Ca2AlTaO6 (P21/c) | r2SCAN | volume: 11.1 Å³ per atom
yttrium oxytungstate (#113) | HSE06 | calculated least direct gap: 4.68 eV
aluminum-doped silicon (1×10¹⁷ cm⁻³) strained by +0.6% | effective-mass theory with HSE06 parameters and dopant level (remark: the next with an even envelope) | splitting to the next level: 30.8 meV
cesium strontium iodide (#63) | HSE06 | calculated band gap: 4.77 eV
CuV4Ge2As (#140) | r2SCAN | largest atomic moment: 1.48 μB | magnetisation: 0.00 T | size of the spin polarisation at Fermi level: 0.0 % | lead of parallel spins over the best other order: -76.1 meV per magnetic atom
Cu2ThLiP2(01-12) slab (#164) | r2SCAN | work function: 3.28 eV
Fe6ScB6 (#65) | r2SCAN | largest atomic moment: 2.83 μB | magnetisation: 1.43 T | size of the spin polarisation at Fermi level: 23 % | lead of parallel spins over the best other order: 8 meV per magnetic atom
InAlI4 (I-42m) | HSE06+D3 | calculated band gap: 3.26 eV
PaCsO3(110) slab (#221) | r2SCAN+rVV10 | surface energy: 1.09 J/m²
CdBa2As2 (#36) | r2SCAN | volume: 32.9 Å³ per atom [lab value: volume = 32.18 Å³/atom (150 K, diffraction)]
AlGaSiO5 (#2) | evGW0 from r2SCAN | least direct gap by evGW0: 8.21 eV
Ir4LiCsB4(001) slab (#123), alternate slab termination | PBE | surface energy: 0.61 J/m²
Ni2PrP2 (#139) | r2SCAN | volume: 15.0 Å³ per atom
PdY(010) slab (#63) | r2SCAN (remark: on (010), nearest to Pd and Y) | energy of CH4's fragments side by side in r2SCAN: -0.32 eV
TlPd6Sr2 (#12) | r2SCAN | energy of formation: -0.49 eV per atom
chalcopyrite ZnSiAs2 (I-42d), (110) surface | r2SCAN+rVV10 | semilocal ionisation energy: 5.19 eV | semilocal electron affinity: 3.88 eV